Calculated properties

Compound; Symmetry; Case; Functional; Remark; Result; lab value
Ba₃TaN₃ (barium tantalum nitride); Cmcm; -; HSE; -; volume per atom 23 Å³/atom; -
Pd3As2; Ibam; (010) surface, 20.5 Å film; r²SCAN; -; "average nearest-neighbor distance ⟨dNN⟩ 2.460 Å; slab thickness between the outermost nuclei 18.29 Å; minimum nearest-neighbour distance 2.408 Å"; -
Ba3TaNbTiO9; P3m1; -; SevenNet-l3i5 (machine-learned potential); -; bulk modulus B 151 GPa; -
B2 CoSi; -; -; revTPSS; -; "average DOS within approximately ±0.4 eV of the Fermi level 0.608 states/eV per atom; spin polarization near the Fermi level -54.06 %; largest on-site spin moment 0.680 μ_B"; -
RuPdP; F-43m; (110) surface, 7.8 Å film; r²SCAN; -; work function φ 4.7 eV; -
InGaF₆ (indium gallium fluoride); P3̄1c; -; HSE; -; "calculated width of the largest electronic gap close to EF 6.886 eV; calculated ε(lowest unoccupied) − ε(highest occupied) 6.886 eV"; -
orthorhombic Sb₂Se₃; Pnma; -; r2SCAN+D3(BJ); -; "a-axis length 12.00 Å; b 3.983 Å; c 11.55 Å"; a = 11.741, b = 3.962, c = 11.585 Å (orthorhombic, 40 K, Pnma setting, powder XRD, on the paper's own axes)
Ge₂LaPdSi; -; (100)-oriented film, about 11 Å thick (on the ordered crystal's own axes), with Y for the outermost La; rev-vdW-DF2; -; average DOS within approximately ±0.2 eV of the Fermi level 0.339 states/eV per atom; -
Cd₄O₂SSe; I4̄; -; HSE; -; formation energy -0.8 eV atom⁻¹; -
intermetallic Hf₂WAlGa₂; C2/m; -; r²SCAN; -; volume per atom 17 Å³/atom; -
V5Mo2; -; (100) film, about 9 Å thick ({332} on the underlying cubic axes), with Nb for the outermost V; r²SCAN; -; work function φ 3.5 eV; -
orthorhombic Ba₂In₂O₅; -; Al incorporated on the In sublattice (4-fold site), 1 in 8; r²SCAN; -; energy of substitution -4.0 eV; -
MoS₂Se₆W₃; P6̄m2; As incorporated on the S sublattice, 1 in 6; r2SCAN+D3(BJ); -; "a-axis length 3.275 Å; c 25.62 Å; mean dopant-site bond length (CN = 3) 2.526 Å; relative change in mean atomic volume -0.023 %"; -
PdF₅ (palladium fluoride); C2/c; neutral interstitial H, 36-atom cell, Pd-rich; TM; doubtful: it includes the strain energy of another functional's geometry; ΔEf -2.9 eV; -
C₈NbSi₄Zr₃; Pm; B incorporated on the C sublattice (site 1 of 8), 1 in 16; GGA-PBEsol; -; energy of substitution 0.9 eV; -
intermetallic Pt₄NiAg (110) surface; P4/mmm; 5.8 Å film; PBEsol+SOC; doubtful; work function φ 5.3 eV; -